Within r2SCAN, tetragonal Be$_3$CoO$_4$ (space group I-42m) is found to have a magnetic moment per atom of 0.38 μB per atom. A sheet of CoCl2 (+2% uniaxial strain in its plane, at right angles to a shortest lattice vector) was studied in HSEsol, where its magnetic moment per atom equals 1.00 μB per atom. Within PBEsol, trigonal RhCo$_4$Ni (space group P3m1) (+1.5% axial strain in the [1-100] direction) is found to have a magnetic moment per atom of 1.29 μB per atom. Within PBEsol, monoclinic LiFeS$_2$ (space group C2/m) ((001) in-plane biaxial strain of +1.5%) is found to have a magnetic moment per atom of 0.00 μB per atom. Experimentally, Ni2MnSn (Fm-3m) has a saturation moment per atom of 1.01 μB (L21). Heusler Ni$_2$MnSn (space group Fm-3m) was studied in LDA, where its magnetic moment per atom equals 0.92 μB per atom. Within WC, tetragonal MnFePdNi$_5$ (space group P4/mmm) (remark: doubtful) is found to have a magnetic moment per atom of 1.21 μB per atom. In experiments on unstrained FeCr2S4 (normal spinel, Fd-3m), the saturation moment per atom is 0.2686 μB (single crystal, 4.2 K, SQUID magnetometry). cubic FeCr$_2$S$_4$ (space group Fd-3m) (uniaxially strained by +2.4% along [110], zero transverse strain) was studied in HSE06, where its magnetic moment per atom equals 0.29 μB per atom. Within LDA (VWN), TiCo (space group Pm-3m) is found to have a magnetic moment per atom of 0.00 μB per atom. Within PBE, delafossite PrCuO$_2$ (-1% axial strain in the [1-100] direction) is found to have a magnetic moment per atom of 0.50 μB per atom. spinel Mg$_2$VO$_4$ (magnetic moments reversed on every other (001) plane) was studied in r2SCAN, where its magnetic moment per atom equals 0.00 μB per atom. Within PBEsol, tetragonal Fe$_2$PtPd (space group P4/mmm) is found to have a magnetic moment per atom of 1.65 μB per atom. tetragonal FeMn$_2$CSn (space group P4/mmm) was studied in PBEsol, where its magnetic moment per atom equals 0.72 μB per atom. Within AM05, CuCrO2 (space group C2/m) is found to have a magnetic moment per atom of 0.00 μB per atom. In the lab, unstrained TiCo2Al (Fm-3m) shows a net moment of 0.185 μB/atom. tetragonal TiCo$_2$Al (space group P4/mmm) (-3% axial strain in the [001] direction) was studied in PBEsol, where its magnetic moment per atom equals 0.15 μB per atom. rhombohedral BaMn$_2$As$_2$O$_8$ (space group R-3) was studied in PBE+U, where its magnetic moment per atom equals 0.00 μB per atom. A two-dimensional crystal of Zr$_2$MoTiSe$_8$ was studied in PBE, where its magnetic moment per atom equals 0.05 μB per atom. Within WC, monoclinic Hf$_2$TiMoSi$_2$ (space group P2$_1$/m) ((010) in-plane biaxial strain of +2.4%) is found to have a magnetic moment per atom of 0.00 μB per atom. Within PBE+U, orthorhombic Eu$_2$Ag$_3$Si$_5$ (space group Ibam) is found to have a magnetic moment per atom of 1.40 μB per atom. AuCoZn2 (space group P4/mmm, #123) was studied in LDA (VWN), where its magnetic moment per atom equals 0.00 μB per atom. Within HSE06, a two-dimensional crystal of SnGeRhVTe$_6$ (+2.4% in-plane biaxial strain) is found to have a magnetic moment per atom of 0.20 μB per atom. Within PBEsol, trigonal LaYCo$_2$O$_6$ (space group P-3m1) (remark: not the ground state) is found to have a magnetic moment per atom of 0.44 μB per atom. orthorhombic TiCrO$_4$ (space group Pmn2$_1$) ([010], [001] shear strain component = +2.25%) was studied in PBE, where its magnetic moment per atom equals 0.33 μB per atom. Experimentally, unstrained Fe0.75Co0.25 (alloy, Im-3m) has a saturation moment per atom of 2.45 μB (magnetization). orthorhombic Fe$_3$Co (space group Pmm2) (fixed Ru$_3$Co cell) was studied in rSCAN, where its magnetic moment per atom equals 2.53 μB per atom. Within PBE, Co9Ag (space group Amm2) (on the lattice of Co9Cu) is found to have a magnetic moment per atom of 1.45 μB per atom.